| compound | space group | system | method | remark | result | lab value |
|---|---|---|---|---|---|---|
| Al₃PAs₂ | I4̄m2 | - | WC | - | mh* (harmonic average over directions) 0.268 mₑ | - |
| TaWTiRu | F4̄3m | - | PET-OMAD-S (machine-learned potential) | - | E_form -0.11 eV atom⁻¹ | - |
| Ti₃Sn | Pm3̄m | under biaxial strain of +1.6% in the (001) plane | PET-OMat-S (machine-learned potential) | - | wavenumber of the lowest-lying optical phonon at the Brillouin zone centre (negative if imaginary) 148.2 1/cm | - |
| Ba₂AuP | Fm3̄m | - | mBJ | - | me* 0.21 mₑ | - |
| BaAl₂AgSi | I4mm | - | SOGGA | - | V/N 21.2 Å³ per atom | - |
| WMoRuNi | Pmmm | - | optPBE-vdW | - | DOS near EF (about ±0.2 eV) 0.622 states/eV per atom; average vF 4.863 10⁵ m/s | - |
| Zr₃N₄ | Pnma | - | r²SCAN+SOC | - | calculated direct gap Eg,dir 1.460 eV | Zr3N4 (cubic (c-Zr3N4), I-43d): band gap 1.6 eV |
| VCu₃ | Pm3̄m | - | DFT-PBEsol | - | bulk modulus B 155 GPa | - |
| SrAg₂GaS₄ | I4̄2m | - | DFT-PBEsol | - | V/N 20.9 Å³ per atom | - |
| Pb₆HfO₈ | Fm3̄m | - | DFT-PBEsol | - | polycrystalline P-wave velocity 3.991 km s⁻¹; polycrystalline transverse sound velocity 2.133 km s⁻¹; elastic Debye temperature θD 272.1 K | - |
| TiCu2Ga | Fm-3m | - | PET-MAD-S 1.6 (machine-learned potential) | - | V/N 13.3 Å³ per atom | - |
| VSn₂S₅Se | P3m1 | - | BEEF-vdW | doubtful: it relaxed to a cell whose proportions differ from the given one's by over 8% | DOS near EF (about ±0.2 eV) 0.274 states/eV per atom; spin polarisation near the Fermi level 91.90 %; largest atomic spin magnetic moment 1.283 μB | - |
| SrRu2As2 | I4/mmm | - | DFT-PBEsol | - | calculated density 7.652 g/cc; avg. NN distance rNN 2.594 Å; cell parameter a 4.170 Å; unit cell dimension c 10.97 Å; mean distance d_avg of the 16 nearest atoms from the Sr site 3.384 Å | a = 4.171, c = 11.184 Å (ThCr2Si2-type tetragonal, powder XRD) |
| V₆AlZn | Pm3̄ | - | DFT-PBEsol | - | calculated band-gap energy 0.00 eV | - |
| LiBSe₂ | I4̄2d | 1.5 GPa | r²SCAN+D3(BJ) | - | static dielectric constant κ 7.7 | - |
| MgInP | P3m1 | - | DFT-PBEsol | without LO-TO splitting | highest phonon wavenumber at q = 0 (without LO–TO splitting) 255 1/cm | - |
| Ga₅N₄As | Imm2 | constrained to the Al₅N₄As lattice | PET-OMat-S (machine-learned potential) | - | wavenumber of the lowest-lying optical phonon at the Brillouin zone centre (negative if imaginary) 92.20 1/cm | - |
| Cd₄MgBeS₂Se₄ | Cm | - | DD-RSH-CAM | - | calculated band-gap energy 2.29 eV | - |
| LiThNSe | R3̄m | - | DFT-PBEsol | - | me* 0.54 mₑ | - |
| CsRb₅Au₂Br₄ | C2/m | under biaxial strain of -1% in the (001) plane | DFT-PBEsol | without LO-TO splitting | highest phonon wavenumber at q = 0 (without LO–TO splitting) 90 1/cm | - |
| ordered Mg₀.₅Zn₀.₅O | R3m | - | LAK | - | calculated direct gap Eg,dir 2.373 eV | Mg0.5Zn0.5O (alloy, P63mc): band gap 4.5 eV (film) |
| Co₃Ni₅ | P2/m | - | HISS | doubtful: the cell isn't fully relaxed | DOS near EF (about ±0.4 eV) 0.270 states/eV per atom; spin polarisation near the Fermi level -20.30 %; largest atomic spin magnetic moment 2.082 μB | - |
| YHf₂B₆ | P6/mmm | constrained to the ScHf₂B₆ lattice | DFT-r2SCAN | - | DOS near EF (about ±0.2 eV) 0.138 states/eV per atom | - |
| CsBe4P3 | P4/mmm | at 4 GPa | PET-OMat-S (machine-learned potential) | - | V/N 16.1 Å³ per atom | - |